Simulation summary

## Zn2HgSSe2 (space group Cmc21)
r²SCAN results
volume: 23.7 Å³ per atom

## half-Heusler ScNiSb
AM05+U results
volume: 17.8 Å³ per atom

## titanium ruthenium silicide (TiRuSi) (space group Pnma, #62)
GGA-PBEsol results
volume: 14.2 Å³ per atom
observed: TiRuSi (Ima2): volume 14.16 Å³/atom (diffraction)

## lithium aluminum tungsten oxide (LiAlW2O8) (space group P-3m1, #164)
AM05 results
volume: 13.1 Å³ per atom

## Mg-Rh-Pt-Au compound Mg4Rh2PtAu (space group R-3m, #166)
GGA-PBEsol results
volume: 15.2 Å³ per atom

## cupric oxide (space group P4_2/mmc, #131), +1.5% biaxial strain parallel to (110)
r²SCAN results
volume: 10.8 Å³ per atom
observed: unstrained CuO (C2/c): volume 10.13 Å³/atom (diffraction)

## potassium vanadium telluride (K3VTe4) (space group I-43m, #217)
HSE results
volume: 38.7 Å³ per atom

## AsS (space group C2/c), at 3 GPa
rev-vdW-DF2 results
volume: 21.6 Å³ per atom
observed: AsS (C2/c) at ambient pressure: volume 25.08 Å³/atom (diffraction)

## vanadium molybdenum carbide (V3MoC4) (space group P4/mmm, #123)
HSEsol results
volume: 8.9 Å³ per atom

## zirconium tungsten carbide (Zr3W3C5) (space group Cm, #8), -1% biaxial strain parallel to (001)
rev-vdW-DF2 results
volume: 12.3 Å³ per atom

## strontium superoxide (space group C2/c, #15)
GGA-PBEsol results
volume: 12.1 Å³ per atom

## PuGe (space group Pnma)
PET-OMat-S (machine-learned potential) results
remark: doubtful: it relaxed to a cell whose proportions differ from the given one's by over 8%
volume: 23.3 Å³ per atom